DFT results

## EuAmZr₂O₇ (europium americium zirconium oxide) in Imma
DFT (r2SCAN) results
mean atomic volume: 13.7 A^3/atom

## Rb₂Be₃Se₄ (rubidium beryllium selenide) in Ibam
DFT (r2SCAN) results
mean atomic volume: 23.0 A^3/atom

## Na₃TcCl₈ (sodium technetium chloride) in C222
r2SCAN+rVV10 results
mean atomic volume: 25.3 A^3/atom

## RbEr2Cu3Se5 in Cmcm
DFT (r2SCAN) results
mean atomic volume: 22.7 A^3/atom
expt.: volume = 22.87 Å³/atom (diffraction)

## MnCuGa intermetallic in P6₃/mmc
DFT (r2SCAN) results
mean atomic volume: 13.8 A^3/atom

## Hf₃FeZn₂ intermetallic in Cmmm
DFT (r2SCAN) results
mean atomic volume: 17.2 A^3/atom

## TlMoCl₅ (thallium molybdenum chloride) in P1̄
r2SCAN+U+rVV10 results
mean atomic volume: 25.8 A^3/atom

## C18H10Br2N2O2S in C2/c
r2SCAN+rVV10 results
mean atomic volume: 11.2 A^3/atom

## LaMg₃As₃ (lanthanum magnesium arsenide) in P6₃/mmc
r2SCAN+rVV10 results
mean atomic volume: 25.3 A^3/atom

## CrCoP₂ (chromium cobalt phosphide) in P2₁/m
DFT (r2SCAN) results
mean atomic volume: 12.9 A^3/atom

## NbPd₅ intermetallic in R32
DFT (r2SCAN) results
mean atomic volume: 15.2 A^3/atom

## Sc4Rh3Al16 in P4/mmm
DFT (r2SCAN) results
mean atomic volume: 17.0 A^3/atom

## La₂Co₃Ga intermetallic in Fmmm
DFT (r2SCAN) results
mean atomic volume: 20.7 A^3/atom

## P1 S3 Sc4 in Pm3̄m
DFT (r2SCAN) results
mean atomic volume: 17.9 A^3/atom

## Hf3ZrBi4 in Pmmn
r2SCAN+rVV10 results
mean atomic volume: 25.7 A^3/atom

## Al3 Li3 O8 Si1 in R3̄m
DFT (r2SCAN) results
mean atomic volume: 8.4 A^3/atom

## CaLaCuGe (calcium lanthanum copper germanide) in F4̄3m
DFT (r2SCAN) results
mean atomic volume: 24.2 A^3/atom

## Cs₂CeS₃ (cesium cerium sulfide) in Cmcm
r2SCAN+rVV10 results
mean atomic volume: 36.8 A^3/atom

## Cs₃PdCl₅ (cesium palladium chloride) in P4/mbm
r2SCAN+rVV10 results
mean atomic volume: 33.9 A^3/atom

## LiSnRuO₄ (lithium tin ruthenium oxide) in Imma
DFT (r2SCAN) results
mean atomic volume: 11.4 A^3/atom

## NiInS₂ (nickel indium sulfide) in Cc
DFT (r2SCAN) results
mean atomic volume: 20.6 A^3/atom

## Li2 Mo1 O8 P2 in Cc
r2SCAN+U results
mean atomic volume: 12.9 A^3/atom

## KSrNbSe₄ (potassium strontium niobium selenide) in P2₁/m
r2SCAN+rVV10 results
mean atomic volume: 31.0 A^3/atom

## BaRh₂In₂ intermetallic in P4/nmm
DFT (r2SCAN) results
mean atomic volume: 23.6 A^3/atom

## ordered Hf₀.₅Ti₀.₅Nb₂ in P1̄
DFT (r2SCAN) results
mean atomic volume: 18.6 A^3/atom

## SrCu₂F₆ (strontium copper fluoride) in C2/m
DFT (r2SCAN) results
mean atomic volume: 14.3 A^3/atom

## Ba₂AlCrTe₅ (barium aluminum chromium telluride) in Cmc2₁
r2SCAN+rVV10 results
mean atomic volume: 33.4 A^3/atom

## Rb2ZrO3 in Cmcm
DFT (r2SCAN) results
mean atomic volume: 19.6 A^3/atom

## ZrV3B4 in Pmm2
DFT (r2SCAN) results
mean atomic volume: 10.1 A^3/atom

## RbKCdI4 in P21/m
r2SCAN+rVV10 results
mean atomic volume: 43.3 A^3/atom

## C₆H₇ClIN in Pca2₁
r2SCAN+rVV10 results
mean atomic volume: 13.3 A^3/atom
expt.: volume = 13.69 Å³/atom (123 K, diffraction)

## Ba₈Pt₅ intermetallic in Amm2
DFT (r2SCAN) results
mean atomic volume: 35.1 A^3/atom